Calculations on the intermetallic CaBi₂ (001) surface (Cmcm) (d_slab = 9.0 Å) with PBEsol yield a WF of 3.61 eV.
Calculations on a two-dimensional (2D) nanosheet of Hf₂ZrTaSe₈ (hafnium zirconium tantalum selenide) (C2/m) (number of layers: 1) with rev-vdW-DF2 yield a WF of 5.20 eV.
With revPBE+D3(BJ), we obtain for the rock-salt indium(III) nitride (110) surface (Fm-3m) (d_slab = 9.8 Å) a WF of 4.29 eV.
With PBE, we obtain for the intermetallic Sc₄CdPb (11-20) surface (P-6m2) (d_slab = 5.0 Å) a WF of 2.83 eV.
Calculations on a (010)-oriented surface of TiIrO₄ (titanium iridium oxide) (Cmmm) (d_slab = 12.9 Å) with PBEsol yield a WF of 5.91 eV.
With PBE+D3(BJ), we obtain for a two-dimensional (2D) nanosheet of 6R-tantalum(IV) sulfide (4 ML) (remark: doubtful) a WF of 5.91 eV. Experiment gives TaS2 (P63/mmc) a work function of 5.6 eV.
With PBEsol, we obtain for a (001)-cut slab of AlAs (aluminium arsenide) (about 8 Å thick, with boron in place of the outermost aluminum) a WF of 5.44 eV.
With PBEsol, we obtain for the Si₅CGe₄ (11-20) surface (R3m) (d_slab = 7.5 Å) a WF of 4.83 eV.
Calculations on the intermetallic Ag₃Al (100) surface (Pmmn) (d_slab = 4.6 Å) with r2SCAN (remark: doubtful) yield a WF of 4.33 eV.
With PBE, we obtain for a (101)-cut slab of intermetallic Al₂Cu (about 10 Å thick, with ruthenium in place of the outermost copper) a WF of 4.59 eV.
Calculations on a (001)-cut slab of TiGe₂ (titanium digermanide) (approximately 11 Å thick) with r2SCAN yield a WF of 4.10 eV.
Calculations on the (100) surface of rutile VO2 (P42/mnm) (6.8 Å film) with vdW-DF2 yield a WF of 5.95 eV. As measured, VO2 (P21/c) has a work function of 4.81 eV.
Calculations on the CsCl-type LiPb (110) surface (d_slab = 17.6 Å) with PBEsol yield a WF of 3.70 eV.
With PBE, we obtain for the (001) surface of AuIn2Sn2 (C2/m) (12.7 Å film) a WF of 4.02 eV.
Calculations on a (001)-oriented surface of W₂MoSi₆ (tungsten molybdenum silicide) (C222) (d_slab = 19.9 Å) with PBEsol yield a WF of 4.33 eV.
Calculations on the (010) surface of VCo2NiSi2 (P21/m) (7.1 Å film) with PBEsol yield a WF of 4.87 eV.